Simulation summary

Within revPBE, GaAs (-1.5% strain applied along the [111] axis) (remark: without LO-TO splitting) is found to have a highest zone-center phonon of 258 cm⁻¹. When unstrained GaAs (F-43m) is measured, the highest zone-centre phonon is 268.2 cm⁻¹ (far-infrared ellipsometry).